DFT results

crystal; space group; case; method; calculated band gap [eV]; observed
C4N5S3; P-1; +2% [010] uniaxial strain; HSE12; 0.00; -
PbB2ZrO6; R-3; at 12 GPa; HSE; 5.10; -
CuAgCs2Te2; P-6m2; -; r2SCAN50; 3.68; -
hexagonal Ni2In; P63/mmc; -; HSE; 0.00; -
VRh; P4/mmm; at 12 GPa; GW (G₀W₀@PBEsol); 0.00; -
CoCuAl4; C2/m; -; HSE12s; 0.00; -
HfZrW2C4; P2/m; -; HISS; 0.00; -
Zn4CdMgSe6; P3m1; -; GLLB-SC; 1.89; -
Ge4S3Se; Pmm2; -; vdW-DF-C09; 0.36; -
SnZnSr; P-6m2; with the lattice vectors of SrAgSn; HSE; 0.00; -
ordered Mg0.8Hg0.2O; I4/m; -; HSE; 2.12; -
C2N2S3; Pnma; at 2 GPa; HSE12s; 3.63; -
Pd3IrY2; R-3m; -; HSE; 0.00; -
Sn2Ge2SeTe3; Cm; under +1.5% shear between [010] and [001]; HSE06@PBE; 0.64; -
Pd4Zr2HfAs4; Pm; +0.75% [001] uniaxial strain; r²SCAN; 0.00; -
Cs2Te3; Cmc2_1; -; GGA-PBEsol; 0.51; -
Cd3Sn3Se5Te; P3m1; with the lattice vectors of Sn3Ge3Se5Te; HSE; 0.00; -
In2KCsO2; Cm; -; LAK; 1.04; -
NiAs-type BeTe; P63/mmc; at 20 GPa; HSE03; 0.00; BeTe (zincblende, F-43m) at ambient pressure: band gap = 2.7 eV
W2Ru4IrPt; C2; C2 order; SG4; 0.00; -
CCl3F3Ge; C2/m; with the lattice vectors of CCl3F3Si; DFT-LDA; 4.70; -
Cd2Sn2HgTe5; P-1; -; HSE; 0.00; -
ordered Ta0.5Nb0.5S2; P-3m1; -2% (0001) biaxial strain; HSE06+D3(BJ); 0.00; -
Ge3Si2C; Cm; +2% (001) biaxial strain; HSE; 0.00; -